pyrite-type palladium diselenide(100), 9.5 Å thick film | r²SCAN | work function 4.98 eV; vs measured: PdSe2 (puckered pentagonal layered, Pbca): work function = 4.88 eV (film, 20 layers, Kelvin probe force microscopy)
NbNBr [P3m1], sheet, 3 layers | PBEsol (remark: doubtful) | work function 4.78 eV
Ac, (110) film, about 10 Å thick, with Pb for the outermost Ac | rev-vdW-DF2 | work function 4.39 eV
HfTiSi4(110) [F222], 6.4 Å thick film | RPBE (remark: doubtful) | work function 3.73 eV
HfTiTaN3 [P3m1], (11-20) surface, 4.6 Å film | PBE | work function 3.28 eV
WTiO4(100) [I-4m2], 7.7 Å thick film | PBEsol | work function 3.82 eV
Nb3Sn (niobium-tin), (111)-oriented slab, thickness ~7 Å, Zn replacing the outermost Sn atoms | PBE | work function 4.67 eV
Fe3C, (100) film, about 8 Å thick, with Ru for the outermost Fe | PBE | work function 4.25 eV
ScVC2 [R-3m], (10-10) surface, 4.4 Å film | PBE | work function 3.84 eV
TiGeSi(110) [F222], 4.3 Å thick film | PBE | work function 3.80 eV
B1 lanthanum monotelluride(110), 9.0 Å thick film | PBEsol | work function 2.94 eV
WMo3(0001) [R-3m], 4.6 Å thick film | PBEsol | work function 3.99 eV
1T-tantalum disulfide, 2D sheet, N = 2 layers | LDA | work function 5.35 eV; vs measured: TaS2 (P-3m1): work function = 5.2 eV
Ti2RuAl(110) [P4/mmm], 4.4 Å thick film | PBEsol | work function 4.60 eV
MoReS4 [C2/m], 2D sheet, N = 2 layers | PBE+D3(BJ) | work function 4.37 eV
WSi2 (tungsten disilicide), (0001)-oriented slab, thickness ~9 Å, Sn replacing the outermost Si atoms | RPBE | work function 3.49 eV